DFT results

When Ge₂TiSiO₈ [Pmmm] is calculated with vdW-DF3-opt2, the volume is 9.4 Å³ per atom.
When manganese disulphide [P3̄m1] (+2.4% equibiaxial strain in (0001)) is calculated with LDA, the volume is 15.4 Å³ per atom. Experiment gives unstrained MnS2 (Pa-3) a volume of 18.76 Å³/atom (diffraction).